PBE+D3(BJ) run on hexagonal ordered WS0.5Se1.5 in P-6m2, hexagonal finished: formation energy = -0.64 eV/atom
GLLB-SC run on BiSb5Se3Te6, ultrathin sheet, +1.5% uniaxial strain along the shortest lattice vector finished: calculated energy gap = 1.13 eV
DFT-r2SCAN run on tetragonal TlAg in P4/mmm, tetragonal (remark: doubtful: it relaxed to a cell whose proportions differ from the given one's by over 8%) finished: elastic stiffness coefficient c13 = 49.74 GPa, elastic stiffness coefficient c33 = 51.65 GPa, elastic stiffness coefficient c44 = 3.05 GPa, Voigt-Reuss-Hill Poisson ratio ν_VRH = 0.483, longitudinal sound speed in the polycrystalline material = 2.114 km/s, transverse wave speed c_T in a polycrystalline solid = 0.388 km/s
DFT-PBEsol run on rock-salt TiN in Fm-3m, -1% biaxial strain in the (110) plane finished: ρ = 5.607 g/cm^3, mean NN distance = 2.081 Å, shortest N nearest-neighbour distance = 2.081 Å, distance from N to its farthest first-shell neighbor = 2.098 Å, perpendicular strain ε_⊥ along the (110) normal = 0.651 % [lab value: unstrained TiN (Fm-3m): density = 5.43 g/cm³ (theoretical density)]
DFT (LDA) run on tetragonal Fe2YB2 in I4/mmm, tetragonal finished: DOS near E_F (about ±0.2 eV) = 0.741 states/eV per atom, spin polarisation near the Fermi level = -45.87 %, maximum local spin moment = 0.768 μ_B
rev-vdW-DF2 run on AlBN2 in P3m1 finished: formation energy = -0.72 eV/atom
GW (G0W0 from LDA) run on GaAl2P3 in P3m1, -1.5% biaxial strain in the (11-20) plane finished: calculated energy gap = 2.08 eV
LAK run on YScO3 in P3m1 finished: directional harmonic mean hole mass ⟨1/m_h*⟩⁻¹ = 0.973 m₀
PBE+U run on orthorhombic Mn3Sc3Li4O12 in F222, orthorhombic finished: magnetic moment = 0.46 μB per atom
DFT-PBE run on tetragonal HgInO in P4/mmm, tetragonal finished: formation energy = -0.09 eV/atom
DFT-PBE run on rhombohedral ordered Si0.5Ge0.25Sn0.25 in R3m, rhombohedral, -1% [11-20] uniaxial strain finished: unit cell dimension a = 4.109 Å, c = 20.36 Å, ρ = 4.168 g/cm^3, mean NN distance = 2.469 Å, shortest Ge nearest-neighbour distance = 2.413 Å, distance from Ge to its farthest first-shell neighbor = 2.588 Å
TPSS run on HfZrO4 in I41/a, +3% biaxial strain in the (001) plane finished: electron effective mass = 0.82 m₀
DFT-r2SCAN run on cubic ordered AlAs0.25P0.75 in P-43m, cubic finished: elastic stiffness coefficient c44 = 65.24 GPa, Voigt-Reuss-Hill Poisson ratio ν_VRH = 0.258, Vickers hardness H_V from an empirical formula = 7.600 GPa, longitudinal sound speed in the polycrystalline material = 7.536 km/s, transverse wave speed c_T in a polycrystalline solid = 4.302 km/s, θ_D from elastic constants = 515.5 K
DFT-PBEsol run on SiGe5N8 in Pm, -0.75% biaxial strain in the (010) plane finished: electron effective mass = 0.29 m₀
GFN1-xTB (tight binding) run on SnSi4C5 in Imm2, -4.5% biaxial strain in the (001) plane, other dimensions held finished: energy difference ΔE with respect to the unstrained lattice = 74.29 meV per atom, mean in-plane normal stress in the tension-positive convention = -25.19 GPa
WC run on cubic SnOS in P213, cubic finished: volume per atom = 15.7 Å3/atom
PBEsol+D3(BJ) run on monoclinic Na5In3O4 in P2, monoclinic finished: DOS near E_F (about ±0.4 eV) = 0.129 states/eV per atom
DFT-PBEsol run on hexagonal In2Ni3Pd in P-6m2, hexagonal, -0.5% (0001) biaxial strain finished: unit cell dimension a = 5.019 Å, c = 4.320 Å, ρ = 9.024 g/cm^3, mean NN distance = 2.525 Å, shortest In nearest-neighbour distance = 2.510 Å, distance from In to its farthest first-shell neighbor = 2.898 Å
DFT (LDA) run on tetragonal AgInO in P-42m, tetragonal (remark: doubtful: it includes the strain energy of another functional's geometry) finished: formation energy = -0.30 eV/atom
DFT-PBEsol run on Sc2Se2Te, ultrathin sheet finished: IP = 5.62 eV
PET-OMat-S+D3(BJ) (machine-learned potential) run on paraelectric TaLiO3, +4.5% (0001) biaxial strain finished: volume per atom = 11.3 Å3/atom [lab value: unstrained TaLiO3 (R3c): volume = 10.57 Å³/atom (293 K, diffraction)]
DFT-r2SCAN run on rhombohedral FeBiO3, +2% [0001] uniaxial strain (remark: not the ground state) finished: unit cell dimension a = 5.584 Å, c = 14.26 Å, ρ = 8.094 g/cm^3, mean NN distance = 2.006 Å, shortest Fe nearest-neighbour distance = 1.940 Å, distance from Fe to its farthest first-shell neighbor = 2.193 Å [lab value: unstrained FeBiO3 (R3c): density = 8.38 g/cm³ (bulk); unstrained FeBiO3 (trigonal, R3c): a = 5.588, c = 13.867 Å]
DFT-PBE run on Hf2Au in I4/mmm (remark: doubtful: it includes the strain energy of another functional's geometry) finished: formation energy = -0.43 eV/atom
DFT-PBE run on orthorhombic RuZrHf2N4 in Pmmm, orthorhombic, +1.6% (001) biaxial strain finished: volume per atom = 11.6 Å3/atom
MACE-MPA-0 (machine-learned potential) run on rhombohedral ordered AlSb0.5P0.5 in R3m, rhombohedral, Pm atomic arrangement with 50% mixed pairs finished: total-energy difference E − E(ordered R3m) = 0.000 meV per atom
SevenNet-0 (machine-learned potential) run on tetragonal CdAu6Li in P4/mmm, tetragonal, +3% shear, axes [110] and [001] finished: energy difference ΔE with respect to the unstrained lattice = 0.251 meV per atom, shear stress = 0.164 GPa
DFT-PBEsol run on α-B in R-3m, rhombohedral, +2.4% shear, axes [1-100] and [0001] finished: lowest zone-center optical phonon frequency (negative if imaginary) = 488.6 cm^-1, mean high-frequency relative permittivity = 9.564, static refractive index n(0) averaged over directions = 3.092 [lab value: unstrained B (beta-rhombohedral, R-3m): electronic permittivity = 8.4 (polycrystal, short-wavelength side of the 21 um absorption band); unstrained B (phase not stated): refractive index = 3.4]
PBE+D3(BJ) run on cinnabar-type HgO (remark: without LO-TO splitting) finished: ω_max(Γ) = 552 cm^-1
PW91+U run on CrMoO6 in P4/mmm, on the lattice of WMoO6 finished: magnetic moment = 0.00 μB per atom
DFT (LDA) run on trigonal ZnBe5Hg3Cd3S12 in P31m, trigonal, biaxially strained by -4.5% in the (0001) plane, cell otherwise fixed finished: calculated energy gap = 0.52 eV
HSEsol run on cubic perovskite TiSrO3, biaxially strained by -3.6% in the (110) plane, cell otherwise fixed finished: calculated minimum direct band gap = 3.457 eV [lab value: unstrained TiSrO3 (cubic perovskite, Pm-3m): smallest direct gap = 3.75 eV]
DFT-PBEsol run on monoclinic ordered ZnS0.75Te0.25 in Cm, monoclinic, -2% (001) biaxial strain finished: energy difference ΔE with respect to the unstrained lattice = 6.443 meV per atom, mean in-plane normal stress in the tension-positive convention = -2.338 GPa